Crystal & Symmetry & System & Functional & Remark & Result & measured \\
\hline
α-VSr2O4 & I4/mmm & point defect Pt_V, 1 in 5 & PBEsol+DMFT & - & largest lasting moment of a d shell in the paramagnet 0.798 μB; largest instantaneous moment of a d shell 1.585 μB & - \\
AgPd2Se4 & Fd-3m & point defect Ag_Pd^{0}, 56-atom cell, from the pure elements & MS2 & doubtful: it includes the strain energy of another functional's geometry & formation energy 1.10 eV & - \\
Ba3SiO & Pnma & - & DFT-LDA & - & computed widest gap near the Fermi level 0.265 eV; computed gap between filled and empty levels 0.265 eV & band gap 0.62 eV (orthorhombic inverse perovskite, ceramic, 300 K, diffuse reflectance) \\
CaAg2Ga & R-3m & (10-10) surface, 7.8 Å film & DFT (PBEsol) & - & density of states within about 0.2 eV of the Fermi level 0.578 states/eV per atom & - \\
YCu2Si2 & - & (100) film, about 8 Å thick, with Ni for the outermost Cu & DFT (PBEsol) & - & mean distance to the nearest neighbour 2.407 Å; height between the outermost atoms 6.179 Å; distance from a replaced site to the nearest atom of the rest of the film 2.241 Å & - \\
La2Pt3InGa4 & P-4m2 & neutral Pt interstitial, 30-atom cell, from the pure elements & r2SCAN meta-GGA & - & formation energy 0.58 eV & - \\
Nb5Ta2(0001) & R-3m & 13.3 Å film & DFT-LDA & - & density of states within about 0.2 eV of the Fermi level 1.234 states/eV per atom & - \\
RhSbO4 & P21/c & - & HSE06 hybrid DFT & - & volume 11.0 Å³/atom & - \\
CuGeF6 & P-1 & point defect V_Cu^{0}, 32-atom cell, from the pure elements & DFT (PBEsol) & - & formation energy 4.38 eV & - \\
K2PdO2 & Cmc21 & neutral Li interstitial, 30-atom cell, from the pure elements & HSE06 hybrid DFT & doubtful: it includes the strain energy of another functional's geometry & formation energy 1.18 eV & - \\
Al4RuTaTi2 & Pmm2 & - & HSE03 & - & density of states within about 0.4 eV of the Fermi level 0.528 states/eV per atom & - \\
ordered Sn0.8Ge0.2Te(110) & I4 & 13.9 Å film & r2SCAN meta-GGA & - & surface energy 0.22 J/m2 & - \\
γ-Ti3O5 & C2/c & Se substituting for O (site 1 of 3), 1 in 20 & r2SCAN+rVV10 & doubtful: the average over energy may be far from the value at the Fermi level itself, and can even change the other way & density of states within about 0.4 eV of the Fermi level 0.642 states/eV per atom & - \\
KPtF6 & R-3m & (11-20) surface, 11.4 Å film & HSE06 hybrid DFT & - & computed band gap 0.00 eV & - \\
ordered CaMg1.5Zn0.5 & R-3m & point defect Au_Zn, 1 in 4 & mBEEF & doubtful: it includes the strain energy of another functional's geometry & substitution energy -1.46 eV & - \\
Ga5In3P5As3 & Pmm2 & point defect V_As^{0} (next to 4 In), 32-atom cell, from the pure elements & HSE06 hybrid DFT & doubtful: it includes the strain energy of another functional's geometry & formation energy 2.56 eV & - \\